Compound & Space group & Functional & Cell parameter a [Å] & Length of lattice vector c [Å] & measured \\
\hline
CaZn2P2 & P-3m1 & DFT (LDA) & 3.939 & 6.643 & a = 4.038, c = 6.836 Å (trigonal P-3m1 Zintl phase, powder X-ray diffraction refinement) \\
ErPO4 & I41/amd & MS2 & 6.828 & 5.949 & a = 6.863, c = 6.007 Å (zircon) \\